[optB88-vdW] TiCoCuSn (space group F-43m) (remark: doubtful: the gap is so narrow that the bands may be crossed or inverted): calculated direct gap E_g,dir = 0.814 eV
[r2SCAN] tetragonal Ti2Ag (space group #139), -1% axial strain in the [001] direction: mean transverse strain ε_trans = 0.436 %
[TM] trigonal Ba2CdH6 (space group #164): volume = 14.1 Å3/atom
[CAM-B3LYP] Pb5S3Se2 (space group R-3m), -1.5% uniaxial strain along [0001]: calculated band gap = 3.08 eV
[LDA] tetragonal Sc6Co3NiZn2 (space group #107) (remark: doubtful: it includes the strain energy of another functional's geometry): excess enthalpy over a mechanical mixture of P4/mmm Sc3Co2Zn and P4/mmm Sc3Ni2Zn = 2.447 meV atom⁻¹
[PBEsol+D3(BJ)] delafossite AgInO2: volume = 14.6 Å3/atom; vs measured: volume = 14.63 Å³/atom (diffraction)
[HSE06] orthorhombic MgCd5Te6 (space group #21): volume = 35.1 Å3/atom
[HSE06] L12 FePt3 (space group #221), -1.5% axial strain in the [110] direction (remark: not the ground state): calculated band gap = 0.00 eV
[PET-OMAD-S (machine-learned potential)] trigonal Zn2Hg4STe5 (space group #156): minimum optical phonon frequency ω_min at the Γ point (imaginary modes negative) = 10.93 cm-1
[MACE-MPA-0 (machine-learned potential)] RbCrF6 (space group R-3), -1.2% biaxial strain in the (0001) plane (remark: doubtful): minimum optical phonon frequency ω_min at the Γ point (imaginary modes negative) = 20.74 cm-1
[r2SCAN] Sn4S5 (space group I4/m): lattice constant a = 8.885 Å, c lattice constant = 5.586 Å, crystal density = 4.784 g/cm³, nearest-neighbor distance averaged over all atoms = 2.685 Å, shortest center-to-vertex distance in the Sn coordination polyhedron = 2.679 Å, distance from tin to the furthest atom in its first coordination sphere = 2.879 Å
[r2SCAN] orthorhombic SrRuNi (space group #74): crystal density = 7.641 g/cm³, nearest-neighbor distance averaged over all atoms = 2.727 Å, lattice constant a = 4.958 Å, lattice constant b = 5.492 Å, c lattice constant = 7.897 Å, ⟨d_NN⟩ (Ru site, 6-fold coordination) = 2.630 Å
[PET-OMat-S+D3(BJ) (machine-learned potential)] Cs2Li4Br5Cl (space group I-42m), at 0.5 GPa: minimum optical phonon frequency ω_min at the Γ point (imaginary modes negative) = 52.06 cm-1
[r2SCAN] CsNaPbF6 (space group P312): average electron effective mass = 1.26 mₑ
[PBEsol] Mg2RuGa3 (space group R-3m): electrical resistivity at 300 K = 28.7 μΩ-cm
[PBEsol] Sr2Ca4GeO8 (space group I4/mmm): volume = 14.7 Å3/atom
[r2SCAN+D3(BJ)] AsSeCl (space group P21/m): lattice constant a = 6.161 Å, lattice constant b = 3.724 Å, c lattice constant = 6.437 Å, crystal density = 4.258 g/cm³, nearest-neighbor distance averaged over all atoms = 2.553 Å, β (conventional cell) = 90.52 degrees
[HSE06] tetragonal CdCuO2 (space group #122): largest local spin magnetic moment μ_spin = 0.628 μ_B
[r2SCAN+rVV10] tetragonal MgMnCo2 (space group #123), (001) biaxial strain, ε = -1.5%: density of states N(E) averaged over approximately E_F ± 0.2 eV = 0.769 states/eV per atom, Fermi velocity averaged over the Fermi surface = 2.574 10⁵ m/s, spin polarisation near the Fermi level = 2.29 %, largest local spin magnetic moment μ_spin = 2.509 μ_B, total energy per atom referenced to zero strain = 3.981 meV atom⁻¹, average of the two in-plane principal stresses (tension taken as positive) = -3.625 GPa
[PBEsol] GaAlAsBi (space group P3m1): volume = 27.0 Å3/atom
[vdW-DF] orthorhombic ordered Zr0.5Ti1.5N (space group #38): volume = 13.8 Å3/atom
[PBEsol] hexagonal TiSiO4 (space group #186): ε(0) = 4.8; vs measured: Ti0.5Si0.5O2 (alloy): static permittivity = 23 (sol-gel film calcined at 600 C, 0.5 kHz to 13 MHz, approximate)
[PET-OMAD-S (machine-learned potential)] cubic Al4LaY (space group #216) (remark: without LO-TO splitting): highest optical phonon frequency at Γ = 339 cm-1
[PBEsol] Hf3ScTi4P4 (space group I4mm): minimum optical phonon frequency ω_min at the Γ point (imaginary modes negative) = 114.5 cm-1
[MACE-MPA-0 (machine-learned potential)] tetragonal Ba2GeO4 (space group #139), -1% axial strain in the [001] direction: minimum optical phonon frequency ω_min at the Γ point (imaginary modes negative) = 49.44 cm-1
[r2SCAN+D3(BJ)] trigonal HfPtSSe3 (space group #156), (0001) biaxial strain, ε = +3%: volume = 23.6 Å3/atom
[vdW-DF] 2H-WS2, (0001) biaxial strain, ε = +0.75%: calculated band gap = 1.02 eV; vs measured: unstrained WS2 (P63/mmc): band gap = 1.32 eV (indirect, bulk)
[r2SCAN] tetragonal Ru3Si (space group #123): density of states N(E) averaged over approximately E_F ± 0.2 eV = 0.609 states/eV per atom, Fermi velocity averaged over the Fermi surface = 4.837 10⁵ m/s, orientationally averaged unscreened plasma frequency = 5.847 eV, ω_p (basal plane) = 6.275 eV, c-axis Drude plasma frequency = 4.880 eV, bulk resistivity × MFP, directional mean = 8.495 10⁻¹⁶ Ω m²
[evGW0@r2SCAN] orthorhombic ordered Ga0.6Al0.4As0.2Sb0.8 (space group #44): calculated band gap = 1.09 eV
[LDA] tetragonal Pt2Ge (space group #139): density of states N(E) averaged over approximately E_F ± 0.2 eV = 0.271 states/eV per atom, Fermi velocity averaged over the Fermi surface = 10.21 10⁵ m/s
[rVV10] hexagonal GaTe (space group #194): minimum optical phonon frequency ω_min at the Γ point (imaginary modes negative) = 17.02 cm-1
[PBEsol] cubic RuIr7 (space group #225): volume = 13.9 Å3/atom